Simulation summary

Task: estimate the DFT (PBEsol) result for substitutional Ge on the Al site in rhombohedral perovskite AlLaO3 (sublattice concentration 1/8).
Answer: computed widest band gap in the vicinity of the Fermi level 3.704 eV and computed HOMO-LUMO energy gap ΔE_HL 0.000 eV
In the lab, undoped AlLaO3 (rhombohedral perovskite, R-3c) shows a band gap of 5.5 eV (single crystal, 300 K, VUV optical absorption).